## BaPbSn2O6 (Pm)
PBEsol results
density: 8.059 g/cm³
mean distance to the nearest neighbour: 2.166 Å
lattice constant a: 4.119 Å
lattice constant b: 5.816 Å
lattice constant c: 5.832 Å
β of the conventional cell: 90.28 °

## As2O7Zn2 (#12)
revPBE results
computed band gap: 2.3 eV

## BiAsSe2Te, sheet, +1% biaxial strain in its plane
LDA results
remark: doubtful
ionization potential: 6.2 eV

## HgS6Zn5 (#156)
PET-OMat-S (machine-learned potential) results
shear modulus (Hill average): 30.65 GPa
Young's modulus (Hill average): 79.43 GPa
elastic constant C11: 102.4 GPa
elastic constant C12: 45.90 GPa
elastic constant C13: 39.62 GPa
elastic constant C33: 131.0 GPa

## hexagonal FeO3Y (#194), +4.5% equibiaxial strain in (0001), other strain components zero
PBEsol results
remark: not the ground state
density of states within about 0.2 eV of the Fermi level: 0.521 states/eV per atom
spin polarisation near the Fermi level: 19.02 %
largest spin moment on one atom: 3.306 μB
energy relative to the unstrained cell: 47.19 meV/atom
mean in-plane stress, positive in tension: 12.40 GPa

## CoFe (#25), -3% (001) biaxial strain
PBEsol results
volume: 10 Å³ per atom
expt.: unstrained CoFe (Pm-3m): volume = 11.66 Å³/atom (diffraction)

## CuPt-ordered GaP0.5As0.5 (#160), +1% strain applied along the [11-20] axis
HSE06@PBE results
computed band gap: 1.4 eV
expt.: unstrained GaP0.5As0.5 (alloy, F-43m): band gap = 2.05 eV

## CoMnNi2 (#12)
PBE results
remark: doubtful
formation energy: 0.0 eV per atom

## PtW (#123), -4.5% strain applied along the [110] axis
PBEsol results
remark: without LO-TO splitting
highest zone-center phonon frequency: 172 cm⁻¹

## Bi2InO6Sc (#146), under +6.75% shear between [0001] and [11-20]
r2SCAN results
remark: doubtful
mean electron effective mass: 0.74 electron masses

## ordered GaP0.75As0.25 (#115), -2.4% equibiaxial strain in (001), other strain components zero
GFN1-xTB (tight binding) results
energy relative to the unstrained cell: 12.59 meV/atom
mean in-plane stress, positive in tension: -3.767 GPa

## MgZn (P63/mmc), -2% biaxial strain in the (0001) plane
CHGNet 0.3.0 (machine-learned potential) results
energy relative to the unstrained cell: 2.934 meV/atom
mean in-plane stress, positive in tension: -1.355 GPa

## Cr3STi3 (#8), +1.6% (010) biaxial strain
PET-MAD-S 1.6 (machine-learned potential) results
energy relative to the unstrained cell: 4.712 meV/atom
mean in-plane stress, positive in tension: 3.320 GPa

## GaIn2Sb3 (#9)
PBEsol results
density: 5.659 g/cm³
mean distance to the nearest neighbour: 2.708 Å
lattice constant a: 7.812 Å
lattice constant b: 13.56 Å
lattice constant c: 7.805 Å
β of the conventional cell: 109.3 °

## ordered PtTeSe0.5S0.5 (#6)
PBE results
volume: 23 Å³ per atom

## In2GaAl2P5 (R3m)
r2SCAN results
computed smallest direct gap: 1.551 eV

## AsCd2Cl (#160), +1.2% (0001) biaxial strain
CHGNet 0.3.0+D3(BJ) (machine-learned potential) results
remark: doubtful: it relaxed to a cell whose proportions differ from the given one's by over 8%
energy relative to the unstrained cell: 1.646 meV/atom
mean in-plane stress, positive in tension: 0.692 GPa

## ordered Na0.5Li0.5BaAs (#189), +3% (10-10) biaxial strain
PBE results
computed smallest direct gap: 0.761 eV

## Te2Zr, 2D form, isotropic in-plane strain of +1.5%
PBEsol results
lowest optical phonon at the zone centre (negative if imaginary): 96.53 cm⁻¹

## ordered HgS0.5Se0.5 (#115)
PBE results
density: 7.362 g/cm³
mean distance to the nearest neighbour: 2.637 Å
lattice constant a: 4.337 Å
lattice constant c: 6.142 Å
mean distance from the Hg site to its 4 nearest neighbours: 2.658 Å

## CoNiPt2 (#65), -0.75% (100) biaxial strain
PBEsol results
remark: not the ground state
lattice constant a: 5.391 Å
lattice constant b: 7.113 Å
lattice constant c: 2.664 Å
density: 16.51 g/cm³
mean distance to the nearest neighbour: 2.599 Å
shortest distance from Pt to its first shell of neighbours: 2.599 Å

## AgVO3 (C2/c)
PET-OMAD-S (machine-learned potential) results
volume: 14 Å³ per atom
expt.: volume = 14.08 Å³/atom (diffraction)

## half-Heusler PtSbSc
PET-OMat-S (machine-learned potential) results
volume: 22 Å³ per atom

## Ga3Zr (#139), same cell size and shape as TaGa3
PBEsol results
lowest optical phonon at the zone centre (negative if imaginary): 79.25 cm⁻¹